DFT results

AM05 run on GeO2 (P6422, No. 181) finished: calculated energy band gap = 3.05 eV [lab value: GeO2 (rutile, P42/mnm): band gap 4.68 eV (10 K, optical absorption)]
DFT (PBE) run on ZnGa2Se4, sheet finished: E_vac − E_VBM = 4.85 eV
DFT (PBE) run on Ba2ZnBiSb (Ima2, No. 46), biaxially strained by +2.4% in the (100) plane finished: effective mass of electrons = 0.63 m_e
DFT-LDA run on Sn2S3Se, sheet, +6% uniaxial strain along a shortest lattice vector, other dimensions held finished: electron affinity = 5.78 eV
MACE-MPA-0 (machine-learned potential) run on LiC (Immm, No. 71), biaxially strained by +4.5% in the (001) plane finished: strain-induced change in total energy = 17.84 meV/atom, mean in-plane stress σ∥ (positive = tensile) = 4.649 GPa
DFT (PBEsol) run on TaNbSe5 (Amm2), at 1 GPa finished: cell volume per atom = 27.1 Å³/atom
DFT-LDA run on KTlBr2 (P-3m1, No. 164) finished: elastic tensor component C13 = 19.65 GPa, elastic tensor component C33 = 36.76 GPa, elastic tensor component C44 = 16.18 GPa
LAK run on AgCuSn2 (Pmma, No. 51) finished: electronic DOS in a window of about ±0.2 eV centered on the Fermi energy = 0.331 states/eV per atom
PET-OMat-S (machine-learned potential) run on half-Heusler ErNiBi finished: cell volume per atom = 22.3 Å³/atom
DFT (PBE) run on LaTaO4 (Cmc21, No. 36), +3% equibiaxial strain in (001), other strain components zero (remark: doubtful) finished: effective mass of electrons = 1.60 m_e
r2SCAN meta-GGA run on Si3CSn2 (P3m1, No. 156), +4.5% equibiaxial strain in (0001), other strain components zero finished: calculated energy band gap = 0.00 eV
rVV10 run on Ta2Si4C5 (R-3m, No. 166), pressure: 1.5 GPa finished: cell volume per atom = 11.5 Å³/atom
HSE06@PBE run on Sr2HfZrS2O4 (I4/m) finished: calculated Eg (direct) = 4.069 eV
DFT (PBEsol) run on CaCdPb (P-62m, No. 189) finished: volumetric mass density = 7.452 g cm⁻³, mean nearest-neighbour (NN) spacing = 3.064 Å, a-axis length = 7.676 Å, c lattice constant = 4.712 Å, ⟨dNN⟩ (Pb site, 9-fold coordination) = 3.150 Å
r2SCAN meta-GGA run on ordered InSb0.5As0.5 (P-4m2, No. 115), ε_[001] = +3%, uniaxial finished: frequency of the lowest Γ-point optical mode (negative values denote imaginary frequencies) = 38.15 1/cm
PET-OMAD-S (machine-learned potential) run on YScInN3 (Cmmm, No. 65) finished: K0 = 166 GPa
r2SCAN meta-GGA run on ordered PbS0.5Se0.5 (Pmm2, No. 25) (remark: doubtful: it includes the strain energy of another functional's geometry) finished: formation energy from the elements = -0.66 eV per atom
PET-MAD-S 1.6 (machine-learned potential) run on GeSi3C3Sn (Pmm2, No. 25), ε_[100] = -1.5%, uniaxial finished: strain-induced change in total energy = 2.485 meV/atom, σ (uniaxial, tension positive) = -4.120 GPa
DFT (PBEsol) run on CuInSe2 (P3m1, No. 156), biaxially strained by -1% in the (0001) plane finished: frequency of the lowest Γ-point optical mode (negative values denote imaginary frequencies) = 29.65 1/cm
DFT (PBE) run on Ni3Cu3Sn2 (Pm), +3% biaxial strain in the (001) plane finished: cell volume per atom = 14.1 Å³/atom
r2SCAN meta-GGA run on Ta5NbSb2 (P-4m2) finished: a-axis length = 5.280 Å, c lattice constant = 5.267 Å, volumetric mass density = 14.04 g cm⁻³, mean nearest-neighbour (NN) spacing = 2.713 Å, shortest Sb nearest-neighbour distance = 2.946 Å, longest Sb–neighbour distance in the first coordination sphere = 2.953 Å
DFT (PBE) run on SnHgSe2 (P4/mmm, No. 123), pressure: 1.5 GPa finished: cell volume per atom = 25.2 Å³/atom
HSE06@PBE run on 4H-ZnS (P63mc), +1.6% biaxial strain in the (10-10) plane finished: calculated energy band gap = 3.25 eV [lab value: unstrained ZnS (4H, P63mc): band gap 3.85 eV]
EAM (force field) run on MgAg2 (Immm, No. 71), ε_[001] = -2.25%, uniaxial (remark: doubtful: it relaxed to a cell whose proportions differ from the given one's by over 8%) finished: strain-induced change in total energy = 0.768 meV/atom, σ (uniaxial, tension positive) = -0.654 GPa
GW (G₀W₀@PBEsol) run on zinc-blende BP, biaxially strained by +0.75% in the (001) plane finished: calculated energy band gap = 1.78 eV [lab value: unstrained BP (zincblende, F-43m): band gap 2.1 eV (300 K)]
r2SCAN+rVV10 run on HfPtS2Se2 (P2/m), +3.38% shear strain between [001] and [010] finished: strain-induced change in total energy = 2.919 meV/atom, shearing stress = 1.245 GPa
DFT (PBE) run on WSi3O8 (C2) (remark: doubtful) finished: directionally averaged hole effective mass (harmonic mean) = 6.700 m_e
DFT (PBEsol) run on ZnCdV2O7 (C2/m, No. 12), C2-ordered, unlike-pair fraction 67% finished: effective mass of electrons = 2.84 m_e
HSEsol run on ordered ZrS1.5Se0.5 (P3m1, No. 156) finished: calculated Eg (direct) = 1.773 eV
EAM (force field) run on L11 NiCu (R-3m, No. 166) finished: cell volume per atom = 11.3 Å³/atom
PBEsol+D3(BJ) run on InAl2BN4 (Amm2, No. 38) finished: calculated energy band gap = 0.16 eV
PET-OMat-S+D3(BJ) (machine-learned potential) run on ordered InSe0.5S0.5 (P3m1, No. 156), P3m1-ordered, unlike-pair fraction 33% finished: formation energy from the elements = -0.54 eV per atom